Computed values

We ran r²SCAN on orthorhombic BaAg2ZrTe4 (Cmm2, #35) (+3% uniaxial strain along [100]) and found that its energy relative to the unstrained cell is 2.468 meV/atom and its uniaxial stress, positive in tension is 0.739 GPa.
When InTe (P63/mmc) (at 1.5 GPa) is calculated with DFT-LDA (remark: doubtful: the gap is so narrow that the bands may be crossed or inverted), the calculated band gap is 0.1 eV. As measured, InTe (P63/mmc) has a band gap of 2.1 eV (film, 1 layer, scanning tunnelling spectroscopy).
We ran MACE-MPA-0 (machine-learned potential) on tetragonal strontium orthoplumbate (I4/mmm, #139) (at 4 GPa) and found that its volume is 16 Å³/atom. As measured, Sr2PbO4 (Pbam) at ambient pressure has a volume of 15.47 Å³/atom (diffraction).
We ran SCAN on hexagonal ordered Li3P0.5As0.5 (P-6m2, #187) (+4.5% biaxial strain in the (10-10) plane) and found that its hole mass (harmonic mean over directions) is 0.492 m_e, its energy relative to the unstrained cell is 17.22 meV/atom and its mean in-plane stress, positive in tension is 3.682 GPa.
We ran PBE0@PBE on Ge2SiN4 (Imma) and found that its calculated band gap is 4.3 eV.
We ran GGA-PBEsol on orthorhombic Te3MoO12 (Pmm2, #25) and found that its volume is 14 Å³/atom.
We ran DFT-LDA on Janus SnSSe (P3m1, #156) and found that its calculated band gap is 0.6 eV. Measurements on SnSSe (alloy, P-3m1) find a band gap of 1.59 eV (nanostructure, diffuse reflectance).
We ran SCAN on trigonal SrMg2As2 (P-3m1, #164) and found that its hole mass (harmonic mean over directions) is 0.296 m_e.
When trigonal CdZnSSe (P3m1, #156) (-2.4% uniaxial strain along [0001]) is calculated with PET-OMat-S (machine-learned potential), the lowest optical phonon at the zone centre (negative if imaginary) is 45.24 cm⁻¹.
When orthorhombic MoMn (Cmmm, #65) is calculated with GGA-PBEsol, the formation energy is 0.1 eV/atom.
When orthorhombic InGa3As2Sb2 (Cmm2, #35) (+1% biaxial strain in the (001) plane) is calculated with SevenNet-0 (machine-learned potential) (remark: without LO-TO splitting), the highest zone-center phonon is 194 cm-1.
We ran SevenNet-0 (machine-learned potential) on rhombohedral SiC3 (R3m, #160) (+0.75% biaxial strain in the (0001) plane) and found that its energy relative to the unstrained cell is 1.863 meV/atom and its mean in-plane stress, positive in tension is 4.904 GPa.